Calculated properties

Q: What does HSE06 give for AlAg5 in P4/mmm (remark: without LO-TO splitting)?
A: The top optical phonon is 230 cm⁻¹.

Q: What does PBEsol give for Pt2CuAl5 in Pm (remark: without LO-TO splitting)?
A: The top optical phonon is 442 cm⁻¹.

Q: What does PBEsol give for CuRh2Ir2 in Cm (at 20 GPa) (remark: without LO-TO splitting)?
A: The top optical phonon is 263 cm⁻¹.

Q: What does PBEsol give for Sn3Ni2Cu4Sb3 in R32 (+3% biaxial strain in (11-20), no Poisson relaxation) (remark: without LO-TO splitting)?
A: The top optical phonon is 209 cm⁻¹.

Task: estimate the PET-MAD-S 1.6 (machine-learned potential) result for Si4GeC3 in P-43m (+1.6% isotropic strain within the (001) plane) (remark: without LO-TO splitting).
Answer: top optical phonon 693 cm⁻¹

Q: What does r2SCAN give for Pt3Nb in Pm-3m (remark: without LO-TO splitting)?
A: The top optical phonon is 166 cm⁻¹.

Q: What does r2SCAN give for Al5AsSb4 in Imm2 (at 0.5 GPa) (remark: without LO-TO splitting)?
A: The top optical phonon is 345 cm⁻¹.

Q: What does PET-OMAD-S (machine-learned potential) give for InGa2P2Sb in Imm2 (-2.25% uniaxial strain along [010]) (remark: without LO-TO splitting)?
A: The top optical phonon is 333 cm⁻¹.

Task: estimate the HSE12s+SOC result for CuHfSc2 in P4/mmm (remark: without LO-TO splitting).
Answer: top optical phonon 183 cm⁻¹

Q: What does HSE06 give for SnLiCa in I4/mmm (remark: without LO-TO splitting)?
A: The top optical phonon is 397 cm⁻¹.

Task: estimate the PET-MAD-S 1.6 (machine-learned potential) result for Al3GaN3P in Cm (+1.5% isotropic strain within the (010) plane) (remark: without LO-TO splitting).
Answer: top optical phonon 665 cm⁻¹

Q: What does PBEsol give for InScN2 in P3m1 (at 8 GPa) (remark: without LO-TO splitting)?
A: The top optical phonon is 572 cm⁻¹.

Task: estimate the r2SCAN result for AlGa3PAs3 in Amm2 (+1.5% biaxial strain in (001), no Poisson relaxation) (remark: without LO-TO splitting).
Answer: top optical phonon 367 cm⁻¹

Q: What does HSE06 give for WAg3O3F3 in R3 (remark: without LO-TO splitting)?
A: The top optical phonon is 920 cm⁻¹.

Task: estimate the HSE06 result for rhombohedral bismuth in R-3m (remark: without LO-TO splitting).
Answer: top optical phonon 117 cm⁻¹
Experimentally, it has a highest zone-centre phonon of 90 cm⁻¹ (rhombohedral, single crystal, 300 K, Raman scattering).

Task: estimate the PBEsol result for AuPt2Mg3 in P4/mmm (-1.5% isotropic strain within the (110) plane) (remark: without LO-TO splitting).
Answer: top optical phonon 328 cm⁻¹

Q: What does r2SCAN give for RbCs3Te2 in P-4m2 (-1.5% isotropic strain within the (001) plane) (remark: without LO-TO splitting)?
A: The top optical phonon is 81 cm⁻¹.

Q: What does HSE06 give for AlZn2AgTe4 in I-42m (remark: without LO-TO splitting)?
A: The top optical phonon is 314 cm⁻¹.

Task: estimate the r2SCAN result for WFr2OCl5 in I4mm (at 8 GPa) (remark: without LO-TO splitting).
Answer: top optical phonon 957 cm⁻¹

Task: estimate the PET-MAD-S 1.6 (machine-learned potential) result for GaIn3As3Sb in Pm (remark: without LO-TO splitting).
Answer: top optical phonon 223 cm⁻¹

Task: estimate the HSE12s result for Ru2VNb in P4/mmm (remark: without LO-TO splitting).
Answer: top optical phonon 262 cm⁻¹

Q: What does PBEsol give for AlGa2CuLa in Imm2 (remark: without LO-TO splitting)?
A: The top optical phonon is 295 cm⁻¹.

Q: What does HSE06 give for Pt3Hf5 in P-4m2 (+3% [001] uniaxial strain) (remark: without LO-TO splitting)?
A: The top optical phonon is 240 cm⁻¹.

Q: What does LDA give for Pb2SiGe3 in Cm (using the Sn2SiGe3 cell parameters) (remark: without LO-TO splitting)?
A: The top optical phonon is 394 cm⁻¹.

Task: estimate the r2SCAN result for SnTa2 in P6_3/mmc (using the Ta2Al cell parameters) (remark: without LO-TO splitting).
Answer: top optical phonon 259 cm⁻¹

Task: estimate the SevenNet-0+D3(BJ) (machine-learned potential) result for LuSbI6 in C2 (+2% isotropic strain within the (001) plane) (remark: without LO-TO splitting).
Answer: top optical phonon 122 cm⁻¹

Task: estimate the r2SCAN result for AgAcOS in P4/nmm (using the AcAgOSe cell parameters) (remark: without LO-TO splitting).
Answer: top optical phonon 432 cm⁻¹

Task: estimate the SevenNet-l3i5 (machine-learned potential) result for HgLiAgSiSe4 in I-4 (remark: without LO-TO splitting).
Answer: top optical phonon 397 cm⁻¹

Q: What does HSE06 give for zinc-blende gallium arsenide in F-43m (under +2.25% shear between [001] and [110]) (remark: without LO-TO splitting)?
A: The top optical phonon is 271 cm⁻¹.
As measured, unstrained GaAs (F-43m) has a highest zone-centre phonon of 269 cm⁻¹ (far-infrared ellipsometry).

Q: What does HSE06 give for V2Mo4C3 in P31m (remark: without LO-TO splitting)?
A: The top optical phonon is 731 cm⁻¹.

Task: estimate the PET-OMat-S (machine-learned potential) result for GaPtRh2 in P4/mmm (remark: without LO-TO splitting).
Answer: top optical phonon 212 cm⁻¹

Task: estimate the HSE06 result for CuMnSrP2 in I-4m2 (remark: not the ground state; doubtful; without LO-TO splitting).
Answer: top optical phonon 299 cm⁻¹